Computed values

When unstrained AlAs (F-43m) is measured, the volume is 22.67 Å³/atom (diffraction).
Task: estimate the DFT (PBE) result for wurtzite AlAs (P63mc) (-0.75% uniaxial strain along [1-100]).
Answer: V/N 23.5 Å3/atom

Task: estimate the DFT-LDA result for Hg2BrI (I4mm) (+1% biaxial strain in the (110) plane).
Answer: V/N 30.6 Å3/atom